First-principles data

Q: What does DFT (PBE) give for HfSiC2 (space group #156)?
A: The B0 is 164 GPa.

Q: What does DFT (PBEsol) give for In2ScAlO6 (space group P-6m2)?
A: The B0 is 179 GPa.

Q: What does PBE+D3(BJ) give for TiSSe (space group #164)?
A: The B0 is 45 GPa.

Q: What does PET-OMAD-S (machine-learned potential) give for Hf2ZrTi2N5 (space group #44)?
A: The B0 is 248 GPa.

Q: What does SevenNet-l3i5 (machine-learned potential) give for cubic SrZrO3 (space group #221)?
A: The B0 is 154 GPa.
As measured, SrZrO3 (Pnma) has a bulk modulus of 157 GPa (powder, quoted from McKnight et al. and Knight and Bull).

Task: estimate the MACE-MPA-0 (machine-learned potential) result for Cs2TaNbO6 (space group Fm-3m).
Answer: B0 166 GPa

Q: What does DFT (PBE) give for MgPt2 (space group Fd-3m)?
A: The B0 is 157 GPa.

Task: estimate the PET-OMat-S (machine-learned potential) result for PtCo3Ge2Si2 (space group #6).
Answer: B0 167 GPa